Calculated properties

BeTe [F-43m] by PBEsol+D3(BJ) => volume 21.3 Å³ per atom
TaFeAuAl [F-43m] by hybrid DFT (HSE06) (remark: not the ground state; without LO-TO splitting) => top optical phonon 246 cm⁻¹
CuAg [P-6m2] by TPSS => volume 14.5 Å³ per atom
GaAlNP [P3m1] by PET-OMat-S (machine-learned potential) => shear modulus (Hill average) 52.03 GPa, Young's modulus (Hill average) 132.7 GPa, elastic constant C11 163.2 GPa, elastic constant C12 54.46 GPa, elastic constant C13 56.04 GPa, elastic constant C33 238.7 GPa
ZnPSeS2 [C2/m] by DD-PBE0 => calculated smallest direct gap 3.241 eV
Zr3Mg [Pmmm], on the lattice of Zr3Zn by hybrid DFT (HSE06) (remark: doubtful) => mean Fermi velocity 3.292 10⁵ m/s
Mg2Hg2RhNi [C2] by DFT-PBEsol => volume 19.1 Å³ per atom
LaNaS2 [R3m] by vdW-DF2 => volume 27.9 Å³ per atom
MgCd2ZnSO3 [Pm], +1.6% uniaxial strain along [010] by hybrid DFT (HSE06) => calculated smallest direct gap 1.819 eV, energy relative to the unstrained cell 1.098 meV/atom, uniaxial stress, positive in tension 1.386 GPa
NaCl-type HfC by DFT-PBEsol => density of states within about 0.2 eV of the Fermi level 0.142 states/eV per atom, shear modulus (Hill average) 193.9 GPa, Young's modulus (Hill average) 464.2 GPa, elastic constant C11 555.2 GPa, elastic constant C12 105.8 GPa, elastic constant C44 175.6 GPa [measured: shear modulus 193 GPa (300 K), Young's modulus 421 GPa (298 K), C11 500 GPa (B1 NaCl, 298 K), C12 114 GPa (B1 NaCl, 298 K), C44 180 GPa (B1 NaCl, 298 K)]
CIN [R3m] by rVV10 => calculated band gap 3.97 eV
Ca4CuZn [P4/mmm], on the lattice of Ca4AuZn by DFT (LDA) => density of states within about 0.2 eV of the Fermi level 0.942 states/eV per atom
HfVNi2Ge4 [P4mm] by r2SCAN+rVV10 (remark: doubtful: the cells may be in different spin or electronic states, so their differences needn't come from the stated change) => density of states within about 0.2 eV of the Fermi level 0.441 states/eV per atom
InGa2Al2N5 [Cm] by DFT (r2SCAN) => static permittivity 9.6
HfZrCu4 [F-43m] by TM => density of states within about 0.2 eV of the Fermi level 1.247 states/eV per atom
CdIn4P4S [R3m] by PET-OMAD-S (machine-learned potential) => shear modulus (Hill average) 28.54 GPa, Young's modulus (Hill average) 74.18 GPa, elastic constant C11 106.9 GPa, elastic constant C12 41.63 GPa, elastic constant C13 35.86 GPa, elastic constant C33 114.8 GPa
Cu2CdGeSTe3 [Cm] by DFT (r2SCAN) => volume 26.2 Å³ per atom
rutile VO2, at 2.5 GPa by DFT-PBEsol => volume 9.5 Å³ per atom [measured: VO2 (P42/mnm) at ambient pressure: volume 9.77 Å³/atom (diffraction)]
W4SeTe7 [Cm], +0.8% uniaxial strain along [001] by rVV10 => lowest optical phonon at the zone centre (negative if imaginary) 20.48 cm⁻¹
CaScRh2 [P4/mmm] by PET-OMat-S (machine-learned potential) => lowest optical phonon at the zone centre (negative if imaginary) 110.3 cm⁻¹
CaAuHg3 [I4mm], on the lattice of CaAuZn3 by DFT-PBEsol (remark: without LO-TO splitting) => top optical phonon 268 cm⁻¹
PdGeSe4 [P2/m] by LDA+SOC => density of states within about 0.2 eV of the Fermi level 0.229 states/eV per atom
SnFe3Ge2 [P6/mmm], -1.5% uniaxial strain along [11-20] by PBEsol+DMFT => largest lasting moment of a d shell in the paramagnet 1.257 μB, largest instantaneous moment of a d shell 2.036 μB, mass enhancement of the quasiparticles 2.919
Y2ZrCu3 [P-3m1] by DFT (LDA) => density of states within about 0.2 eV of the Fermi level 1.148 states/eV per atom
Zn2Al3 [R-3m] by DFT (r2SCAN) => resistivity at 300 K 4.8 μΩ cm
HfRhCuSn [F-43m] by hybrid DFT (HSE06) => volume 16.5 Å³ per atom
CuAg2Al3O6 [C2/m] by DFT (LDA) (remark: doubtful) => hole mass (harmonic mean over directions) 1.147 m_e
Hf2NbSb [P4/mmm] by rSCAN => density of states within about 0.2 eV of the Fermi level 0.578 states/eV per atom, mean Fermi velocity 4.508 10⁵ m/s
Ta2Ti3Ni [R-3m] by HSE03+SOC => density of states within about 0.2 eV of the Fermi level 0.568 states/eV per atom
chalcopyrite AgGaS2 [I-42d], -3% biaxial strain in the (110) plane by DFT (r2SCAN) (remark: without LO-TO splitting) => top optical phonon 379 cm⁻¹ [measured: unstrained AgGaS2 (I-42d): highest zone-centre phonon 368.3 cm⁻¹ (E(TO) mode)]
MgLaAg2Ga2 [P-3m1] by DFT-PBEsol => bulk modulus 76 GPa
NiCoO2 [R-3m], +3.6% biaxial strain in the (0001) plane by hybrid DFT (HSE06) (remark: without LO-TO splitting) => top optical phonon 766 cm⁻¹